{"compound": "Ga2Al3AsSb4", "space_group": "Cm", "method": "DFT-PBEsol", "volume [Å^3/atom]": 27.7}
{"compound": "La2Si2O7", "space_group": "C2/m", "method": "CHGNet 0.3.0 (machine-learned potential)", "remark": "doubtful: the cell is unstable against strain in DFT", "B0 [GPa]": 110}
{"compound": "Al2Te3", "space_group": "I41md", "system": "ε_[110] = +1.2%, uniaxial", "method": "SG4", "elastic strain energy [meV/atom]": 0.172, "uniaxial stress (tension positive) [GPa]": 0.149}
{"compound": "BaSrCa2Zn4Ge4", "space_group": "C2/m", "method": "DFT-HSE06", "calculated Eg [eV]": 0.00}
{"compound": "Zr3Sn", "space_group": "I-4", "method": "PET-OMat-S (machine-learned potential)", "formation energy per atom [eV atom⁻¹]": -0.33}
{"compound": "A15 V3Sn", "space_group": "Pm-3n", "method": "DFT-PBEsol", "volume [Å^3/atom]": 14.8, "experiment": "volume = 15.44 Å³/atom (diffraction)"}
{"compound": "AlAuF5", "space_group": "P4/n", "method": "DFT (LDA)", "remark": "doubtful: a missing or small moment may come from starting with too little spin, or none", "calculated Eg [eV]": 0.00}
{"compound": "LaGe", "space_group": "Cmcm", "method": "PET-MAD-S 1.6 (machine-learned potential)", "B0 [GPa]": 57}
{"compound": "SnMg2SiN4", "space_group": "Aem2", "method": "DFT-r2SCAN", "volume [Å^3/atom]": 12.2}
{"compound": "WHfS3Se", "space_group": "R3m", "method": "r²SCAN+D3(BJ)", "electronic DOS in a window of about ±0.2 eV centered on the Fermi energy [states/eV per atom]": 0.238}
{"compound": "CuAgS", "space_group": "Cmcm", "method": "PBEsol+D3", "remark": "doubtful: it relaxed to a cell whose proportions differ from the given one's by over 8%", "volume [Å^3/atom]": 16.6, "experiment": "volume = 18.00 Å³/atom (diffraction)"}
{"compound": "IrMg3O6", "space_group": "R-3", "system": "+2% (0001) biaxial strain, out-of-plane dimension fixed", "method": "DFT (LDA)", "calculated Eg [eV]": 0.00}
{"compound": "CdAg2SiSe3Te", "space_group": "Cm", "system": "under 0.5 GPa", "method": "DFT-r2SCAN", "volume [Å^3/atom]": 26.8}
{"compound": "Al2ZnSe2S2", "space_group": "P-4", "method": "DFT-PBEsol", "calculated minimum direct energy gap [eV]": 2.538}
{"compound": "ZrNb2SeTe5", "space_group": "P3m1", "method": "DFT (LDA)", "electronic DOS in a window of about ±0.2 eV centered on the Fermi energy [states/eV per atom]": 0.666}
{"compound": "Fe7TaZr", "space_group": "Cm", "method": "MACE-MPA-0 (machine-learned potential)", "remark": "without LO-TO splitting", "highest Γ-point phonon frequency [1/cm]": 311}
{"compound": "La2Ag4Al3Si", "space_group": "P-4m2", "method": "DFT-PBEsol", "remark": "doubtful", "electronic DOS in a window of about ±0.2 eV centered on the Fermi energy [states/eV per atom]": 0.606}
{"compound": "Hf6Sb2As", "space_group": "P-62m", "method": "PET-OMat-S (machine-learned potential)", "B0 [GPa]": 123}
{"compound": "VCo4Ge6", "space_group": "I-42m", "method": "DFT-r2SCAN", "magnetic moment [μB/atom]": 0.30}
{"compound": "MnZnGa4O8", "space_group": "F-43m", "system": "+2% biaxial strain in the (111) plane", "method": "DFT-r2SCAN", "volume [Å^3/atom]": 10.9}
{"compound": "Ge7Si", "space_group": "P-43m", "method": "SCAN", "remark": "doubtful: it includes the strain energy of another functional's geometry", "formation energy per atom [eV atom⁻¹]": 0.01}
{"compound": "CoNi3TaGe", "space_group": "P3m1", "method": "DFT-PBEsol", "formation energy per atom [eV atom⁻¹]": -0.26}
{"compound": "Ni2Co4WMo", "space_group": "Cmmm", "system": "under biaxial strain of -1.2% in the (010) plane", "method": "EAM (force field)", "remark": "doubtful: it relaxed to a cell whose proportions differ from the given one's by over 8%", "volume [Å^3/atom]": 12.0}
{"compound": "CrS", "space_group": "P63/mmc", "method": "DFT-HSE06", "magnetic moment [μB/atom]": 0.00}